Calculated properties

Within PBE, BaSrHf2O6 (Pmm2) (+2.4% uniaxial strain along [001]) is found to have a strain-induced change in total energy of 5.197 meV per atom and a uniaxial stress (tension positive) of 4.784 GPa.
rhombohedral NbVLi2O6 (R3) was studied in PBE, where its density ρ equals 4.074 g/cc, its average nearest-neighbour interatomic distance equals 1.853 Å, its unit-cell parameter a equals 5.101 Å, its length of lattice vector c equals 13.77 Å and its mean V-site bond distance (CN = 6) equals 1.937 Å.
cubic MnSrO3 was studied in PBE (remark: not the ground state), where its V/N equals 11.3 Å³ per atom. Experimentally, MnSrO3 (P63/mmc) has a volume of 11.64 Å³/atom (diffraction).
orthorhombic Cd4Au (Ccce) was studied in revPBE+D3(BJ), where its V/N equals 21.9 Å³ per atom.
orthorhombic Ni4Pt2FeTi (Pmmm) (cell parameters taken from MnFePt2Ni4) was studied in LDA, where its net magnetization equals 0.58 μB per atom.
Within PW91, PtPdNi2Si4 (Pm) (+2% biaxial strain in the (010) plane, other dimensions held) is found to have a near-Fermi-level density of states (DOS, window half-width ≈ 0.2 eV) of 0.361 states/eV per atom, a strain-induced change in total energy of 12.17 meV per atom and an average in-plane stress (tensile positive) of 6.623 GPa.
Within HSE03, rhombohedral ordered In0.5Al0.5P (R3m) ((0001)-plane biaxial strain: -2%) is found to have a calculated energy band gap of 1.51 eV. As measured, In0.5Al0.5P (zincblende random alloy, F-43m) has a smallest direct gap of 2.6 eV (film, low-temperature optical absorption).
Within PBEsol, trigonal GaYN2 (P3m1) is found to have a bulk modulus K of 132 GPa.
orthorhombic ordered AlP0.8As0.2 (Imm2) (-1% uniaxial deformation along [100]) was studied in PBEsol, where its unit-cell parameter a equals 3.861 Å, its lattice parameter b equals 19.50 Å, its length of lattice vector c equals 5.535 Å, its density ρ equals 2.660 g/cc, its average nearest-neighbour interatomic distance equals 2.374 Å and its min. As–1NN distance equals 2.426 Å.
Within PBE, trigonal Al2Co3Ti (P-3m1) (remark: doubtful: it includes the strain energy of another functional's geometry) is found to have a ΔE_f of -0.56 eV/atom.
LaSi2TaO8 (I-4m2) was studied in revPBE, where its ΔE_f equals -2.79 eV/atom.
tetragonal ZnK3H5 (I4/mcm) ((100)-plane biaxial strain: +1.5%) was studied in PBEsol, where its strain-induced change in total energy equals 0.256 meV per atom and its average in-plane stress (tensile positive) equals 0.568 GPa.
ZrSiO4 (Imm2) (+1.2% shear strain between [100] and [001]) was studied in PBE, where its average nearest-neighbour interatomic distance equals 1.713 Å, its min. Si–1NN distance equals 1.628 Å and its longest Si–neighbour distance in the first coordination sphere equals 1.636 Å.
rhombohedral BiRuO3 (R-3) was studied in optB88-vdW (remark: doubtful: it includes the strain energy of another functional's geometry), where its ΔE_f equals -1.14 eV/atom.
hexagonal LaTm (P-6m2) was studied in PBE, where its ΔE_f equals 0.02 eV/atom.
Ti2W5 (Fmmm) was studied in PBEsol, where its unit-cell parameter a equals 3.147 Å, its lattice parameter b equals 4.484 Å, its length of lattice vector c equals 31.12 Å, its density ρ equals 15.36 g/cc, its average nearest-neighbour interatomic distance equals 2.715 Å and its min. Ti–1NN distance equals 2.728 Å.